First-principles data

Crystal  Space group  Method  Remark  Result  lab value
Ca4Zr3IrV8O32  C2  DFT (r2SCAN)  the magnetic order is undecided  largest local moment 0.48 Bohr magnetons; magnetic polarization J 0.02 T; energetic preference for ferromagnetism over the lowest-lying alternative ordering 0.0 meV per magnetic atom  -
Lu8CoGe3O20  P1  HSEsol  -  largest local moment 3.06 Bohr magnetons; magnetic polarization J 0.00 T; energetic preference for ferromagnetism over the lowest-lying alternative ordering -1 meV per magnetic atom  -
CaCu5-type YCo5  -  DFT (r2SCAN)  -  largest local moment 1.86 Bohr magnetons; magnetic polarization J 1.12 T; absolute value of the spin polarization at EF 80 %  ordered moment = 1.72 μB (for Co, polarized neutron diffraction), saturation magnetisation = 1.06 T (CaCu5 type, 298 K, spontaneous polarisation Js)
Cd16FeSi15N32  P1  DFT (r2SCAN)  the magnetic order is undecided  largest local moment 3.00 Bohr magnetons; magnetic polarization J 0.06 T; energetic preference for ferromagnetism over the lowest-lying alternative ordering 1 meV per magnetic atom  -
PrCo2As2  I4/mmm  DFT (r2SCAN)  4f moments left out; the magnetic order is undecided  largest local moment 0.99 Bohr magnetons; magnetic polarization J 0.27 T; absolute value of the spin polarization at EF 5 %; energetic preference for ferromagnetism over the lowest-lying alternative ordering 0.0 meV per magnetic atom  -
Ca7MgNb8F48  P-1  DFT (r2SCAN)  the magnetic order is undecided  largest local moment 0.49 Bohr magnetons; magnetic polarization J 0.09 T; energetic preference for ferromagnetism over the lowest-lying alternative ordering 0.0 meV per magnetic atom  -
Fe3Ir4  I4/mmm  DFT (r2SCAN)  the magnetic order is undecided  largest local moment 3.16 Bohr magnetons; magnetic polarization J 0.35 T; absolute value of the spin polarization at EF 8 %; energetic preference for ferromagnetism over the lowest-lying alternative ordering 0.0 meV per magnetic atom  -
CuCrF6  R-3  r2SCAN+U  -  largest local moment 2.18 Bohr magnetons; magnetic polarization J 0.13 T; energetic preference for ferromagnetism over the lowest-lying alternative ordering -181 meV per magnetic atom  -
Ca3Fe2Si4O14  C2/c  r2SCAN+U  -  largest local moment 3.89 Bohr magnetons; magnetic polarization J 0.00 T; energetic preference for ferromagnetism over the lowest-lying alternative ordering -55 meV per magnetic atom  -
Co3In2O8  C2/m  r2SCAN+U  -  largest local moment 0.23 Bohr magnetons; magnetic polarization J 0.09 T; absolute value of the spin polarization at EF 100 %; energetic preference for ferromagnetism over the lowest-lying alternative ordering 50 meV per magnetic atom  -
Ca2MnTaO6  P21/m  DFT (r2SCAN)  -  largest local moment 3.30 Bohr magnetons; magnetic polarization J 0.00 T; energetic preference for ferromagnetism over the lowest-lying alternative ordering -5 meV per magnetic atom  -
Gd4Zr3O12  P-1  DFT (r2SCAN)  the magnetic order is undecided  largest local moment 6.84 Bohr magnetons; magnetic polarization J 0.00 T; energetic preference for ferromagnetism over the lowest-lying alternative ordering -3 meV per magnetic atom  -
NiCd4In7Sn4As16  I-4  r2SCAN+rVV10  -  largest local moment 1.06 Bohr magnetons; magnetic polarization J 0.00 T; absolute value of the spin polarization at EF 0.00 %; energetic preference for ferromagnetism over the lowest-lying alternative ordering -73 meV per magnetic atom  -
Ca2TiWO6  P21/c  r2SCANh  -  largest local moment 0.69 Bohr magnetons; magnetic polarization J 0.00 T  -
Pr24Mg7Ti  P4/mmm  DFT (r2SCAN)  4f moments left out  largest local moment 1.66 Bohr magnetons; magnetic polarization J 0.00 T; absolute value of the spin polarization at EF 0.00 %; energetic preference for ferromagnetism over the lowest-lying alternative ordering -43 meV per magnetic atom  -
NaLiMn2Fe4(PO4)6  P1  r2SCAN+U  -  largest local moment 4.19 Bohr magnetons; magnetic polarization J 0.00 T; energetic preference for ferromagnetism over the lowest-lying alternative ordering -21 meV per magnetic atom  -
Cs24Cr7NbO28  P1  hybrid DFT (HSE06)  the magnetic order is undecided  largest local moment 2.15 Bohr magnetons; magnetic polarization J 0.02 T; energetic preference for ferromagnetism over the lowest-lying alternative ordering -19 meV per magnetic atom  -
Sc12Ni5Pb  Immm  DFT (r2SCAN)  the magnetic order is undecided  largest local moment 0.22 Bohr magnetons; magnetic polarization J 0.03 T; absolute value of the spin polarization at EF 14 %  -
MgV3O6  C2/m  DFT (r2SCAN)  -  largest local moment 0.93 Bohr magnetons; magnetic polarization J 0.00 T; energetic preference for ferromagnetism over the lowest-lying alternative ordering -15 meV per magnetic atom  -
Pb7Ni8ZrI8O48  C2  hybrid DFT (HSE06)  the magnetic order is undecided  largest local moment 1.71 Bohr magnetons; magnetic polarization J 0.00 T; energetic preference for ferromagnetism over the lowest-lying alternative ordering -1 meV per magnetic atom  -
β-MnO2  P42/mnm  r2SCAN+U  -  largest local moment 2.52 Bohr magnetons; magnetic polarization J 0.00 T; energetic preference for ferromagnetism over the lowest-lying alternative ordering -31 meV per magnetic atom  ordered moment = 2.34 μB (for Mn)
Mg6VO8  Fm-3m  hybrid DFT (HSE06)  -  largest local moment 0.78 Bohr magnetons; magnetic polarization J 0.00 T; energetic preference for ferromagnetism over the lowest-lying alternative ordering -1 meV per magnetic atom  -
Gd2ZrO5  Cmcm  hybrid DFT (HSE06)  -  largest local moment 6.84 Bohr magnetons; magnetic polarization J 0.00 T; energetic preference for ferromagnetism over the lowest-lying alternative ordering -2 meV per magnetic atom  -
Li6Ni9(PO4)8  P-1  r2SCAN+U  the magnetic order is undecided  largest local moment 1.71 Bohr magnetons; magnetic polarization J 0.04 T; energetic preference for ferromagnetism over the lowest-lying alternative ordering -4 meV per magnetic atom  -